Calculated properties

Task: estimate the r2SCAN+SOC result for the cerium silver arsenide CeAg3As2 (P-3m1, #164) (using the CeAg3Sb2 cell parameters).
Answer: net moment 0.16 μB per atom

Q: What does r2SCAN give for D019 Fe3Ga (+1% strain applied along the [0001] axis)?
A: The net moment is 1.80 μB per atom.

Task: estimate the SCAN+rVV10 result for Sc2Ni9Ga (P4/mmm).
Answer: net moment 0.18 μB per atom

As measured, unstrained ZrCo2Al (Fm-3m) has a saturation moment per atom of 0.1975 μB.
Q: What does rev-vdW-DF2+SOC give for L21 ZrCo2Al (using the ZrCo2Ga cell parameters)?
A: The net moment is 0.24 μB per atom.

Task: estimate the LDA result for the platinum tin vanadium sulfide PtSn2V2S10 (P-3m1, #164).
Answer: net moment 0.14 μB per atom

In the lab, Co21B6Sn2 (Fm-3m) shows a saturation moment per atom of 0.514 μB (tau (Cr23C6 type), per Co atom, extrapolated to 0 K and infinite field).
Q: What does r2SCAN give for Co21B6Sn2 (Fm-3m, #225)?
A: The net moment is 0.90 μB per atom.

Q: What does PBEsol+SOC give for intermetallic NpSn3 (P4/mmm, #123) ((100)-plane biaxial strain: +1%)?
A: The net moment is 0.00 μB per atom.

Task: estimate the PBEsol result for Mn3STe2 (P3m1, #156) (using the Zn3STe2 cell parameters).
Answer: net moment 2.34 μB per atom